Task: estimate the DFT-PBEsol result for Ba2HfO4 in I4/mmm (-2% uniaxial strain along [001]) (remark: without LO-TO splitting).
Answer: highest zone-center phonon 578 cm⁻¹

Task: estimate the rSCAN result for Pb3Sn2Si3 in Cm (remark: doubtful: it includes the strain energy of another functional's geometry).
Answer: formation energy 0.32 eV per atom

Task: estimate the PW91 result for RbAgCl2 in P-3m1.
Answer: lowest optical phonon at the zone centre (negative if imaginary) 48.76 cm⁻¹

Task: estimate the DFT-PBEsol result for InAlN2 in P3m1 (at 15 GPa).
Answer: volume 11.9 Å³ per atom

Q: What does DFT-r2SCAN give for AlTiAs in Fdd2?
A: The volume is 15.7 Å³ per atom.

Task: estimate the DFT-r2SCAN result for Ga3AlP4 in Cm (+1% biaxial strain in the (010) plane).
Answer: hole mass (harmonic mean over directions) 0.271 m_e, energy relative to the unstrained cell 2.377 meV/atom and mean in-plane stress, positive in tension 1.948 GPa

Q: What does DFT (LDA) give for Pb2OF2 in C2/m?
A: The theoretical band gap is 2.65 eV.

In experiments on unstrained GaBO3 (R-3c), a = 4.566, c = 14.176 Å (single crystal, 100 K, single-crystal X-ray diffraction).
Task: estimate the DFT-r2SCAN result for calcite-type gallium borate in R-3c (+1.2% (0001) biaxial strain).
Answer: lattice constant a 4.637 Å, lattice constant c 14.08 Å, density 4.884 g/cm³, mean distance to the nearest neighbour 1.509 Å, shortest distance from Ga to its first shell of neighbours 2.010 Å and longest distance from Ga to its first shell of neighbours 2.010 Å

Q: What does DFT-PBEsol give for SnTi2SiO8 in Pmmm?
A: The theoretical band gap is 1.29 eV.

Task: estimate the vdW-DF2 result for Ti4HfC2N3 in R3m (+1% (0001) biaxial strain).
Answer: density of states within about 0.2 eV of the Fermi level 0.310 states/eV per atom

Q: What does DFT-PBE give for Ni4TbC in P6/mmm?
A: The volume is 12.2 Å³ per atom.

In the lab, GaN (P63mc) shows an electronic permittivity of 5.35 (wurtzite, high-frequency) and a refractive index of 2.4 (hexagonal).
Task: estimate the DFT-r2SCAN result for wurtzite gallium nitride in P6_3mc.
Answer: lowest optical phonon at the zone centre (negative if imaginary) 142.4 cm⁻¹, mean electronic relative permittivity 5.424 and long-wavelength refractive index (mean over directions) 2.329

Q: What does DFT-PBE give for HfZrGe2O8 in I-4?
A: The electron effective mass is 0.77 electron masses.

Q: What does DFT-PBEsol give for TiHfPb2O6 in Pmm2 (-1% (100) biaxial strain)?
A: The lattice constant a is 4.043 Å, the lattice constant b is 7.856 Å, the lattice constant c is 4.137 Å, the density is 9.310 g/cm³, the mean distance to the nearest neighbour is 2.039 Å and the shortest distance from Pb to its first shell of neighbours is 2.485 Å.

Task: estimate the GFN1-xTB (tight binding) result for SiGe in P2_1/m (+2% (001) biaxial strain).
Answer: energy relative to the unstrained cell 8.366 meV/atom and mean in-plane stress, positive in tension 2.826 GPa

Q: What does HSE06@PBE give for TaLaBa2O6 in Pmm2 (pressure: 8 GPa)?
A: The theoretical smallest direct gap is 3.673 eV.

Q: What does DFT-PBE give for NbVS4 in P-6m2?
A: The magnetic moment is 0.15 μB per atom.

Q: What does DFT-r2SCAN give for Zr3HfO8 in Pmmm?
A: The density is 6.291 g/cm³, the mean distance to the nearest neighbour is 2.094 Å, the lattice constant a is 3.246 Å, the lattice constant b is 6.864 Å, the lattice constant c is 6.873 Å and the mean distance from the Zr site to its 6 nearest neighbours is 2.104 Å.

Q: What does WC give for Hg2ScKF8 in Cm?
A: The formation energy is -2.52 eV per atom.

Task: estimate the r2SCAN+rVV10 result for Cr2OSBr2 in Pmm2.
Answer: magnetic moment 1.00 μB per atom

Q: What does DFT-r2SCAN give for TiGeO4 in P-42_1m?
A: The volume is 9.9 Å³ per atom.

Task: estimate the DFT-PBEsol result for WO2 in P42/mnm (on the lattice of GeO2).
Answer: density of states within about 0.2 eV of the Fermi level 0.525 states/eV per atom

Q: What does TPSS give for hexagonal indium nitride?
A: The lowest optical phonon at the zone centre (negative if imaginary) is 80.27 cm⁻¹.

Task: estimate the DFT-PBE result for HfTa2Si6 in C222.
Answer: formation energy -0.49 eV per atom